Computed values

We ran DFT-HSE06 on the (100) surface of SrRh2As2 (space group I4/mmm) (6.0 Å film) and found that its calculated band gap is 0.00 eV.

When RhPt₈Pd₂ intermetallic (space group C2/m) is calculated with DFT-HSE06, the calculated band gap is 0.00 eV.

When the (11-20) surface of HfTiNi2Si2 (space group R3m) (4.0 Å film) is calculated with DFT-r2SCAN, the calculated band gap is 0.21 eV.

When the (001) surface of ZrCrB (space group P4/nmm) (6.7 Å film) is calculated with PBEsol+DMFT, the calculated band gap is 0.00 eV.

When the (001) surface of Nb8Fe (space group Fmmm) (13.6 Å film) is calculated with HSEsol, the calculated band gap is 0.00 eV.

We ran DFT-PBEsol on a (010)-oriented surface of lithium platinum oxide (Li₂PtO₃) (space group C2/m) (thickness t = 4.5 Å) and found that its calculated band gap is 0.00 eV. Experimentally, bulk Li2PtO3 (C2/m) has a band gap of 2.3 eV (UV-visible reflectance).

When a slab model of the (100) surface of Co₃Ga intermetallic (≈7-Å-thick layer) is calculated with DFT-PBEsol, the calculated band gap is 0.00 eV.

We ran DFT-HSE06 on a (100) film of TaWO4 (about 8 Å thick ({001} on the underlying tetragonal axes), with Nb for the outermost Ta) and found that its calculated band gap is 0.00 eV.

We ran PBEsol+DMFT on a (010)-oriented surface of iron nitride (FeN₂) (space group Pnnm) (thickness t = 4.6 Å) and found that its calculated band gap is 0.00 eV.

We ran HISS on CoBiS2 (space group C2/m) and found that its calculated band gap is 0.00 eV.

We ran sX-LDA on hafnium iridium boride (Hf₂Ir₆B) (space group Fm-3m) and found that its calculated band gap is 0.00 eV.

When SrIn₅ intermetallic (space group P6/mmm) is calculated with DFT-HSE06, the calculated band gap is 0.00 eV.

When a slab model of the (101) surface of Zr₆C₂N (~10 Å slab cut parallel to {301} of the tetragonal parent structure, with B occupying the outermost C sites) is calculated with HSE12s, the calculated band gap is 0.00 eV.

We ran HSEsol on a (110)-oriented surface of HfCoNiIn intermetallic (space group F-43m) (thickness t = 6.6 Å) and found that its calculated band gap is 0.00 eV.

When a (0001)-oriented surface of Fe₃Pt intermetallic (space group R-3m) (thickness t = 4.3 Å) is calculated with PBEsol+DMFT, the calculated band gap is 0.00 eV.

When Ti₂RuNiBi₂ intermetallic (space group I-42d) is calculated with revTPSS, the calculated band gap is 0.33 eV.

We ran PBEsol+DMFT on a (110)-oriented surface of RhNi₄Cu₄ intermetallic (space group I4/mmm) (thickness t = 10.7 Å) and found that its calculated band gap is 0.00 eV.

We ran LDA (VWN) on Ti₃Mo₅ intermetallic (space group Im-3m) and found that its calculated band gap is 0.00 eV.

We ran HISS on a (11-20)-oriented surface of gold indium antimonide (Au₅In₂Sb₂) (space group P-3m1) (thickness t = 8.2 Å) and found that its calculated band gap is 0.00 eV.

We ran DFT-r2SCAN on scandium zirconium nitride (Sc₂ZrN₃) (space group Immm) and found that its calculated band gap is 0.00 eV.

When a (010)-oriented surface of chromium molybdenum arsenide (CrMoAs₂) (space group Pmc2₁) (thickness t = 6.2 Å) is calculated with HSEsol, the calculated band gap is 0.00 eV.

We ran HISS on a (100)-oriented surface of potassium palladium sulfide (K₂PdS₂) (space group Immm) (thickness t = 7.2 Å) and found that its calculated band gap is 1.33 eV.

We ran GFN1-xTB (tight binding) on 1T-NbSe2 (space group P-3m1) and found that its calculated band gap is 0.00 eV. Experiment gives NbSe2 (P63/mmc) a band gap of 0 eV (a metal, no gap).

We ran DFT-HSE06 on cesium silver copper oxide (Cs₂AgCuO₄) (space group Amm2) and found that its calculated band gap is 2.93 eV.